Simulation summary

Q: What does r2SCAN give for SiGe (space group F-43m) doped with 7.3×10²⁰ cm⁻³ In occupying 3.12% of the Ge sublattice (ordered alloy, neutral dopants in a periodic supercell, undoped r2SCAN lattice parameters, without SOC) (remark: not checked against measurements)?
A: The Fermi level below the valence band edge (undoped host with as many holes in rigid bands) is 0.296 eV and the density of states at the Fermi level (undoped host with as many holes in rigid bands) is 4e+21 per eV per cm³.

Q: What does HSE06 give for (Li, Si)-codoped w-GaN with Li on 8.33% and Si on 16.7% of cation sites (zero stress, one Ga₃₆Si₈Li₄N₄₈ special quasirandom structure (SQS), single-domain) (remark: not checked against measurements)?
A: The piezoelectric constant e33 is 0.77 C/m², the piezoelectric constant e31 is -0.36 C/m², the piezoelectric constant e15 is -0.27 C/m² and the piezoelectric constant e31,f of a clamped film is -0.54 C/m².

Task: estimate the r2SCAN+rVV10 with HSE06 band edges result for a H_N center in h-BN (P6₃/mmc).
Answer: highest stable charge 2 e and lowest stable charge -1 e

Task: estimate the r2SCAN result for CaNiIn₄ intermetallic (Cmcm) (axes a < c < b).
Answer: lattice constant a 4.407 Å, lattice constant b 16.646 Å and lattice constant c 7.325 Å
Measurements on it find a = 4.401, b = 16.549, c = 7.294 Å (diffraction, on the paper's own axes).

Q: What does LDA give for w-AlN:Sc with Sc at 16.7% of cation sites ((0001) epitaxial film, biaxial strain of +3%, alloy modelled by one Al₄₀Sc₈N₄₈ SQS, spatially uniform P reversal passing through hexagonal BN-like layers) (remark: the same calculation in r2SCAN+rVV10 missed its lab check; real films switch at far lower fields)?
A: The intrinsic coercive field from the path's steepest slope (forward) is 12.9 MV/cm and the intrinsic coercive field from the path's steepest slope (backward) is 12.9 MV/cm.

Q: What does RPBE//rev-vdW-DF2 give for the reaction Ti(N(CH3)2)3Cp(g) + 3/2 [AlI3]2(g) + 11/2 H2(g) → Al3Ti(s) + 3 CH3NCH2(g) + 5/2 C2H4(g) + 9 HI(g) (remark: this method missed its lab check, putting depositions too far uphill)?
A: The electronic reaction energy is 11.62 eV, the reaction free energy with each gas at 1 bar (200 °C) is 6.08 eV, the reaction free energy with each gas at 1 bar (300 °C) is 5.04 eV and the reaction free energy with each gas at 1 bar (400 °C) is 4.01 eV.

Task: estimate the ωB97M-V/SMD//B3LYP-D4 result for aqueous Si-N acid hydrolysis of Si(OH)₃-NH₂ (SiN cluster model) with H₃O⁺ (no further explicit waters, etchant at 1 mol/L, associative path) (remark: this method missed its lab check; with so few waters the separated reactants lie too high, so the etchant seems too reactive; ωB97M-V's Si-N barriers are far below those from measured etch rates).
Answer: Gibbs energy barrier at 25 °C (largest rise from the reactants or any minimum reached first) 69.3 kJ/mol and log10 of the Eyring rate per bond in s⁻¹ (25 °C, 1 mol/L of etchant) 0.6

Task: estimate the ωB97M-V//r2SCAN+rVV10 result for (cyclopentadienyl)tris(dimethylamido)hafnium adsorbed on a full inhibitor layer of bis(dimethylamino)dimethylsilane (bound by SiMe2(NMe2)2 + H* → SiC4H12N* + C2H7N; 1.7 per nm²), less one molecule per cell, on amorphous HfO₂ film surface with an areal OH density of 6.7/nm² (supercell area of 1.19 nm²) (remark: not checked against measurements; one patch of a glass that a learned potential made).
Answer: molecular adsorption energy (negative if bound) -1.58 eV

Task: estimate the rev-vdW-DF2//r2SCAN+rVV10 result for Mo(CO)6 adsorbed on a full inhibitor layer of benzenethiol (bound by PhSH → C6H5* + S* + ½ H2; 2.0 per nm²) on clean W(110) surface (supercell area of 1.48 nm²) (remark: not checked against measurements).
Answer: molecular adsorption energy (negative if bound) -0.44 eV

Task: estimate the r2SCAN-D4//ωB97X-D3(BJ) result for electron ionization of gaseous Pt(CO)₂ with neutral loss of Pt(CO) to leave CO⁺ and 2 free electrons (remark: not checked against measurements).
Answer: thermochemical threshold energy at 0 K 16.13 eV

Task: estimate the r2SCAN result for a Ga atom (bonded to 5 O at 1.89 to 1.99 Å) in amorphous InGaZnO₄ (melt-quench model no. 7, without defects) (remark: such values missed their lab check; a learned potential made the glass).
Answer: quadrupole coupling C_Q of ⁷¹Ga -14.6 MHz and field-gradient asymmetry η 0.58

Task: estimate the r2SCAN + T-matrix and Boltzmann transport result for a Ga_C center in 4H-SiC (4H structure, h site of the C sublattice, defect charge -1, 1 × 10^20 defects per cm³, scattering by free carriers omitted) (remark: this method missed its lab check on dopants that give free carriers; the defect's scattering is probably a little low).
Answer: mean phonon-defect scattering rate from the force-constant change alone (2 THz) 0.13 ns⁻¹, mean phonon-defect scattering rate from the force-constant change alone (3 THz) 0.68 ns⁻¹, mean phonon-defect scattering rate from the force-constant change alone (4 THz) 2.3 ns⁻¹, mean phonon-defect scattering rate from the force-constant change alone (6 THz) 18 ns⁻¹, mean phonon-defect scattering rate from the force-constant change alone (8 THz) 160 ns⁻¹ and mean phonon-defect scattering rate from the force-constant change alone (12 THz) 98 ns⁻¹

Task: estimate the HSE06 result for O vacancy with added H near the amorphous Al₂O₃/amorphous InGaZn₄O₇ interface (z = 6.4 Å into amorphous InGaZn₄O₇, with z = 0 at interface 1) (remark: one site in one model; the passivant doesn't stay bonded at the defect).
Answer: net spin moment (charge state +1) 0.00 μB, length of the H atom's shortest bond, to O (charge state +1) 0.987 Å and intrinsic atomic orbital (IAO) charge of the H atom (charge state +1) 0.37 e

Q: What does rev-vdW-DF2//r2SCAN+rVV10 give for CH₃Cl/hydroxylated α-Al₂O₃(0001), bridging OH density 15.3 nm⁻² (associative (non-dissociative) adsorption at 0.73 nm⁻²) (remark: not checked against measurements)?
A: The adsorption energy (negative if bound) is -0.36 eV.

Task: estimate the ωB97M-V/SMD//B3LYP-D4 result for the Si-N bond-breaking reaction in wet etching of silicon nitride by aqueous HF plus H₃O⁺ (cluster model Si(NH₂)₂F-NHSiH₃) (microsolvated by 3 additional H2O, c(preassociated etchant) = 1 mol/L, associative path) (remark: this method missed its lab check; probably overstates the barrier, as another protonated group would leave first; ωB97M-V's Si-N barriers are far below those from measured etch rates).
Answer: Gibbs energy barrier at 25 °C (largest rise from the reactants or any minimum reached first) 26.7 kJ/mol and log10 of the Eyring rate per bond in s⁻¹ (25 °C, 1 mol/L of preassociated etchant) 8.1

Task: estimate the PBEsol on r2SCAN geometries result for Ag dissolved interstitially in a-Si:H with 10% H (charge q = +1, average of all cells) (remark: not checked against measurements; a learned potential made the glass).
Answer: barrier to migrate 10 Å from its lowest site 1.04 eV

Q: What does HSE06 give for a Feᵢ center in low quartz (SiO₂) (charge +2, spin 2, about C1 symmetry, nucleus: Si with 4 O at 1.58 to 1.67 Å, 2.85 Å from the atom with the most spin, mean of 2 alike) (remark: the isotropic part lacks core polarization)?
A: The isotropic ²⁹Si hyperfine coupling a is -0.57 MHz and the axial ²⁹Si hyperfine coupling b (A∥ = a + 2b) is -0.66 MHz.

Q: What does DD-PBE0 on r2SCAN geometries give for interstitial Cu in amorphous MgAl₂O₄ (charge q = +1, average of all cells) (remark: not checked against measurements; a learned potential made the glass)?
A: The barrier to migrate 10 Å from its lowest site is 1.52 eV.

Q: What does LDA give for ZrO₂ (polar orthorhombic Pca2₁) doped with Cd on 6.25% of the cation sublattice and charge-balanced by vacancies on 3.12% of O sites (σ = 0, Zr₃₀Cd₂O₆₂ SQS (one configuration), homogeneous P reversal through P4_2/nmc) (remark: not checked against measurements)?
A: The switching barrier is 26.9 meV per formula unit, the energy of the reversed state relative to the start, with the dopants left in place is 22.4 meV per formula unit and the spontaneous polarization (half the charge switched along c) is 46.8 μC/cm².

Task: estimate the r2SCAN result for wurtzite AlN with Hf on 4.17% of the cation sites and C on 4.17% of the anion sites (stress-free, one quasi-random Al46Hf2C2N46 cell) (remark: the same calculation in r2SCAN+rVV10 missed its lab check).
Answer: electromechanical coupling kt² 9.6 %

Q: What does r2SCAN+rVV10 give for a shorted capacitor of tetragonal (P4mm) BaTiO3 (001) between RuO2-ended SrRuO3(001) electrodes (17 cation planes thick, ending in BaO, cubic perovskite SrRuO3 strained to fit the film, abrupt single-domain model, with Pb in place of all the outermost cations at its top interface, polarized away from the top interface) (remark: not checked against measurements; a band edge is near the Fermi level in r2SCAN+rVV10, so carriers may spill into the film; sensitive to spin in the reference capacitor)?
A: The shift of the top interface's electron barrier from the stoichiometric interface's is -0.15 eV.

Q: What does PBEsol at r2SCAN's lattice give for the B_Si–O_N pair in β-Si₃N₄ (charge 0, Cs symmetry, local vibrational mode: the only one, mainly a stretch of N-B) (remark: may lie within the host's longitudinal optical band)?
A: The harmonic wavenumber is 1161 cm-1.

Q: What does r2SCAN+rVV10 give for WCl₆ adsorbate on a bare m-ZrO₂(1̄11) slab (associative (non-dissociative) adsorption at 0.75 nm⁻²) (remark: at best metastable, as a reacted form is lower in r2SCAN+rVV10; a bond of the surface opens)?
A: The deformation energy of the surface is 2.51 eV, the deformation energy of the adsorbate is 3.53 eV, the interaction energy of the deformed adsorbate and surface is -7.80 eV and the nonlocal dispersion term of the adsorption energy is -0.70 eV.

Task: estimate the rev-vdW-DF2//r2SCAN+rVV10 result for CO adsorbed on Si(110), with one H on each top Si atom (coverage 0.80 per nm², intact) (remark: not checked against measurements).
Answer: adsorption energy (negative if bound) -0.09 eV